LDA gives SbTe3 [P4/mmm, tetragonal] a softest optical mode frequency at q = 0 (negative if unstable) of 40.59 cm-1.
SevenNet-l3i5 (machine-learned potential) predicts that MgZrPd2 [P4/mmm, tetragonal] has a ΔEf of -0.65 eV per atom.
GGA-PBEsol gives In2AlP2As [Cm] a mean atomic volume of 24.5 Å3/atom.
B3LYP+SOC gives CoSb2-type iridium pernitride (+1.5% uniaxial strain along [100]) a softest optical mode frequency at q = 0 (negative if unstable) of 172.1 cm-1.
GGA-PBEsol gives Cu2SbTe [P-6m2, hexagonal] (remark: without LO-TO splitting) an ω_max(Γ) of 192 cm-1.
PBEsol+D3(BJ) gives LiRb2TeF [P4/mmm, tetragonal] a ΔEf of -1.57 eV per atom.
PET-MAD-S 1.6 (machine-learned potential) gives CdZn2S2Se [C222, orthorhombic] (remark: without LO-TO splitting) an ω_max(Γ) of 319 cm-1.
r²SCAN gives In2Ga2Sb3As [P3m1, trigonal] (-1.5% biaxial strain in the (0001) plane) (remark: without LO-TO splitting) an ω_max(Γ) of 220 cm-1.
GGA-PBEsol predicts that InCuHfSe3 [Cmcm, orthorhombic] has a ΔEf of -0.81 eV per atom.
BEEF-vdW predicts that HfTaSi [Ima2, orthorhombic] has a calculated electronic band gap of 0.00 eV.
r²SCAN gives TiMo2CN2 [P3m1, trigonal] (remark: without LO-TO splitting) an ω_max(Γ) of 730 cm-1.
HSE gives silicon dioxide [C2, monoclinic] (+1.5% uniaxial strain along [100], other dimensions held) a calculated lowest direct bandgap of 7.464 eV. As measured, unstrained SiO2 (P42/mnm) has an optical gap of 8.75 eV (single crystal, 290 K, optical absorption threshold).
GGA-PBEsol gives K2AlTlI6 [R3] (remark: doubtful) a hole effective mass (harmonic mean over directions) of 1.308 m_e.
HSE predicts that ScRhCu2 [P4/mmm, tetragonal] has a ΔEf of -0.55 eV per atom.
r2SCAN+D3(BJ) predicts that Sr2GeS4 [P21/m, monoclinic] (remark: doubtful: it includes the strain energy of another functional's geometry) has a ΔEf of -1.74 eV per atom.
MACE-MPA-0 (machine-learned potential) gives SrLaPt2Ga2 [P-3m1, trigonal] a ΔEf of -0.93 eV per atom.
MACE-MPA-0 (machine-learned potential) predicts that BiAuOSe [Cmme, orthorhombic] has a ΔEf of -0.67 eV per atom.
GGA-PBEsol predicts that TaSi5Mo2Ru4 [I4/mmm] has a mean atomic volume of 13.3 Å3/atom.
LDA predicts that YCu4Al [F-43m, cubic] has a ΔEf of -0.30 eV per atom.
vdW-DF3-opt2 predicts that RbCsIn2Se4 [P-6m2, hexagonal] (remark: doubtful: it includes the strain energy of another functional's geometry) has a ΔEf of -0.85 eV per atom.
r²SCAN gives MgInIBrCl [Pmmm] (remark: doubtful: the cell and its end members may not have kept one structure) a formation energy referenced to the P4/mmm phases of MgInBr2Cl and MgInI2Cl of 4.458 meV/atom.
PET-OMAD-S (machine-learned potential) gives ScAlN2 [R3m, rhombohedral] (+3% biaxial strain in the (0001) plane, other dimensions held) an energy difference ΔE with respect to the unstrained lattice of 24.72 meV/atom and an average of the two in-plane principal stresses (tension taken as positive) of 10.04 GPa.
GGA-PBEsol predicts that ScSe [P63/mmc] (on the lattice of ScTe) has a N(E) within ~0.2 eV of EF of 0.887 states/eV per atom and an average Fermi velocity of 2.920 10⁵ m/s.
PET-MAD-S 1.6 (machine-learned potential) gives PbGe4C [P3m1] a single-crystal elastic constant C44 of 4.71 GPa and a VRH Poisson's ratio of 0.343.
LDA gives Sn5S4Te [R-3m, rhombohedral] a ΔEf of -0.48 eV per atom.
r²SCAN predicts that MgCdSSe [Pmm2] (at 0.5 GPa) has a calculated lowest direct bandgap of 2.188 eV.
GGA-PBEsol predicts that Mg2InNbO6 [R3, rhombohedral] has a calculated electronic band gap of 3.35 eV.
HISS gives Pb2CdSnTe4 [R3m, rhombohedral] a mean atomic volume of 32.5 Å3/atom.
GGA-PBEsol gives Mg5S2Te3 [I-4m2, tetragonal] an electron effective mass m* of 0.20 m_e.
GGA-PBEsol gives Li2InGaS4 [I-4, tetragonal] a static dielectric constant κ of 8.0.
HSE predicts that Ca2FeCo3Si2P2 [C2, monoclinic] (+2.4% biaxial strain in the (001) plane, other dimensions held) has a N(E) within ~0.2 eV of EF of 0.216 states/eV per atom, an energy difference ΔE with respect to the unstrained lattice of 14.24 meV/atom and an average of the two in-plane principal stresses (tension taken as positive) of 6.328 GPa.
MS-PBEl gives SrBi2Al2O7 [R32, rhombohedral] a ΔEf of -2.19 eV per atom.